Calculated properties

According to PET-OMat-S (machine-learned potential), Sn4As3 (R-3m) has an average volume per atom of 26 A^3/atom. As measured, it has a volume of 24.76 Å³/atom (diffraction).
At the PBEsol level, InGaAl2Se2S4 (Pm) shows an average volume per atom of 24 A^3/atom.
According to MACE-MPA-0 (machine-learned potential), Al3InGa4O12 (P-3m1) has an average volume per atom of 11 A^3/atom.
At the GFN1-xTB (tight binding) level, Nb3WS4Se4 (Cm) shows an average volume per atom of 17 A^3/atom.
According to PBEsol, MgHg2 (C2/m) has an average volume per atom of 21 A^3/atom. As measured, MgHg2 (I4/mmm) has a volume of 21.60 Å³/atom (diffraction).
At the MACE-MPA-0 (machine-learned potential) level, HfO2 (P42/nmc) shows an average volume per atom of 11 A^3/atom. Experimentally, HfO2 (P21/c) has a volume of 11.53 Å³/atom (diffraction).
At the LDA level, anatase-type SnO2 (I41/amd) shows an average volume per atom of 13 A^3/atom. In experiments on SnO2 (P42/mnm), the volume is 11.91 Å³/atom (diffraction).
At the PBE level, BaCa3F4Cl4 (I4mm) shows an average volume per atom of 20 A^3/atom.